Computed values

[r²SCAN] MgLa2CoC in P4/mmm, neutral La vacancy, 30-atom cell, from the pure elements: E_form = 1.30 eV
[HSE06+D3] Pd2S3 in No. 59, 2D sheet, 1 layer: calculated band gap Eg = 1.49 eV
[optPBE-vdW] zinc monoxide in No. 216, Fe at the Zn position, 1 in 16 (remark: doubtful: the moment doesn't fit the electron count, so bands are partly filled on this k-mesh): total spin magnetic moment of the cell = 4.407 Bohr magnetons, largest local magnetic moment (spin contribution) = 3.661 Bohr magnetons
[HSEsol] rhombohedral LaGaO3 in R-3c: calculated max. energy gap near EF = 5.383 eV, calculated E_gap (HOMO-LUMO) = 5.383 eV [observed: LaGaO3 (Pnma): band gap 4.4 eV]
[TM] Hf3S2SeTe3 in No. 157, 2D sheet, 3 layers (remark: doubtful): electron work function = 4.70 eV
[rev-vdW-DF2] Al3La3RhSn2 in No. 189: mean density of states in a window of roughly ±0.2 eV centred on EF = 0.373 states/eV per atom
[HSE06] cadmium(II) telluride(100) surface in No. 61, 7.8 Å film: conduction band minimum below the vacuum level = 4.14 eV [observed: CdTe (zinc blende, F-43m): electron affinity 4.3 eV]
[HSE06] AsIrTe in No. 14, neutral Ir vacancy, 24-atom cell, from the pure elements (remark: doubtful: it includes the strain energy of another functional's geometry): E_form = 4.23 eV
[r²SCAN] CaYCu2Ge2 in P-3m1, (11-20) surface, 8.4 Å film: mean density of states in a window of roughly ±0.2 eV centred on EF = 0.495 states/eV per atom
[PBEsol] Al2S3 in I41md, Sb substituting for S (3-fold site), 1 in 24: total spin magnetic moment of the cell = 1 Bohr magnetons, largest local magnetic moment (spin contribution) = 0.284 Bohr magnetons
[PBEsol] La2CoPtO6 in P21/c, (010) surface, 11.6 Å film (remark: doubtful: the gap is so narrow that the bands may be crossed or inverted): calculated band gap Eg = 0.04 eV
[MACE-MPA-0 (machine-learned potential)] AlGe4Pb2SnTi8 in No. 12: E_form = -0.19 eV atom⁻¹
[HISS] AlPd2(110) surface in No. 139, 14.5 Å film: calculated band gap Eg = 0.00 eV
[r²SCAN] Al4In3N8Ti in No. 156: E_form = -0.94 eV atom⁻¹
[PET-MAD-S 1.6+D3(BJ) (machine-learned potential)] FSe2SrY(100) surface in No. 129, 4.1 Å film: surface energy = 0.68 J m⁻²
[HSEsol] Ge6MoZr2 in No. 21: calculated band gap Eg = 0.00 eV